Calculated properties

- C in P6/mmm, sheet, 2 layers: LDA E_vac − EF 4.64 eV [observed: C (P63/mmc): work function 4.8 eV (film, 7 layers, Kelvin probe force microscopy in ultra-high vacuum)]